First-principles data

Task: estimate the GGA-PBEsol result for the (100) surface of Cs2PdI6 (I4/mmm) (9.2 Å film) (remark: doubtful: it includes the strain energy of another functional's geometry).
Answer: surface energy γ 0.13 J m⁻²

Q: What does PET-OMat-S (machine-learned potential) give for a Si-for-Al substitution ($\mathrm{Si_{Al}}$) (site 1 of 2) in ordered Sc$_{0.25}$Ga$_{0.25}$Al$_{0.5}$N (No. 156) (1 in 8)?
A: The substitution energy E$_{sub}$ is 1.04 eV.

Q: What does GGA-PBE give for marcasite-type RuSb$_{2}$?
A: The a is 6.018 Å, the lattice parameter b is 6.744 Å and the unit cell dimension c is 3.223 Å.
In experiments on it, a = 5.951, b = 6.674, c = 3.179 Å (X-ray diffraction, on the paper's own axes).

Task: estimate the GGA-PBE result for the (100) surface of InGaAlAs3 (Imm2) (8.3 Å film).
Answer: calculated energy band gap 1.05 eV

Task: estimate the LDA result for a sheet of ZrSnSe2S2.
Answer: work function 6.06 eV

Task: estimate the GGA-PBEsol result for PdSeS (No. 29).
Answer: ΔE$_{f}$ -0.29 eV/atom

Task: estimate the GGA-PBE result for TaNbO$_{5}$ (No. 11).
Answer: a 3.957 Å, lattice parameter b 3.854 Å and unit cell dimension c 13.06 Å

Task: estimate the GGA-PBE result for a neutral In vacancy in InAlO3 (R32) (40-atom cell).
Answer: average displacement of first-nearest-neighbor atoms away from the defect site 0.141 Å and largest atomic shift in the host crystal 0.488 Å

Q: What does GGA-PBEsol give for a (11$\bar{2}$0)-oriented wurtzite HgS surface (No. 186) (4.2 Å film)?
A: The electron affinity is 4.14 eV.

Task: estimate the r²SCAN result for a (10$\bar{1}$0)-oriented NiAs-type TiS surface (5.6 Å film).
Answer: density of states within about 0.2 eV of the Fermi energy 0.536 states/eV per atom

Q: What does MACE-MPA-0 (machine-learned potential) give for a (100)-oriented ordered NiGe$_{0.5}$Si$_{0.5}$ surface (No. 4) (14.0 Å film)?
A: The surface energy γ is 0.72 J m⁻².

Task: estimate the r²SCAN result for a neutral Nb vacancy (site 5 of 5) in Nb7MoN8 (Pmm2) (32-atom cell, from the pure elements).
Answer: energy of formation 2.50 eV

Q: What does GGA-PBEsol give for an Au-for-Fe substitution ($\mathrm{Au_{Fe}}$) in L21 TaFe$_{2}$Al (1 in 16)?
A: The substitution energy E$_{sub}$ is 2.15 eV.

Task: estimate the RPBE result for Cd$_{2}$Mg$_{3}$ZnO$_{6}$ (No. 8).
Answer: ΔE$_{f}$ -1.81 eV/atom

Task: estimate the GGA-PBE result for a (11$\bar{2}$0)-oriented Al$_{2}$BAs$_{3}$ surface (No. 156) (3.8 Å film).
Answer: electron affinity 3.92 eV

Q: What does GGA-PBEsol give for B substituting for C in Zr2AlC MAX phase (P63/mmc) (1 in 8)?
A: The a is 3.301 Å, the unit cell dimension c is 14.55 Å, the average distance from the dopant site to its 6 nearest neighbors is 2.326 Å and the volumetric strain based on volume per atom is 0.834 %.

Task: estimate the GGA-PBEsol result for ferroelectric NaNO$_{2}$.
Answer: ε$_{s}$ 5.0
As measured, it has a static permittivity of 8 (single crystal, 300 K, largest value).

Q: What does GGA-PBE give for fluorite-type CoSi$_{2}$ (No. 225)?
A: The ΔE$_{f}$ is -0.47 eV/atom.
In experiments on it, the formation enthalpy is -98.7 kJ/mol (powder, 298 K, Knudsen effusion mass spectrometry).

Task: estimate the RPBE result for the (111) surface of TeS3 (Im-3m) (9.6 Å film) (remark: doubtful: it includes the strain energy of another functional's geometry).
Answer: surface energy γ -0.44 J m⁻²

Q: What does GGA-PBE give for a (10$\bar{1}$0)-oriented Mn$_{3}$Ir surface (No. 194) (4.5 Å film) (remark: doubtful)?
A: The density of states within about 0.2 eV of the Fermi energy is 1.475 states/eV per atom.

Task: estimate the WC result for a (11$\bar{2}$0)-oriented CoAg surface (No. 166) (5.4 Å film).
Answer: density of states within about 0.2 eV of the Fermi energy 1.233 states/eV per atom, spin polarisation in the vicinity of the Fermi level -72.20 % and max. atomic spin moment m$_{s}$ 1.911 Bohr magnetons

Q: What does PET-MAD-S 1.6+D3(BJ) (machine-learned potential) give for an atomically thin sheet of ordered GaTe$_{0.5}$Se$_{0.5}$ (No. 160) (3 layers)?
A: The cleaving energy is 0.30 J m⁻².

Task: estimate the GGA-PBE result for a (110)-oriented AgInTe$_{2}$ surface (No. 122) (4.5 Å film).
Answer: surface energy γ 0.20 J m⁻²

Task: estimate the r2SCAN+D4 result for a (110)-oriented LiAg$_{2}$Cd surface (No. 225) (4.6 Å film) (remark: doubtful: it includes the strain energy of another functional's geometry).
Answer: surface energy γ 0.88 J m⁻²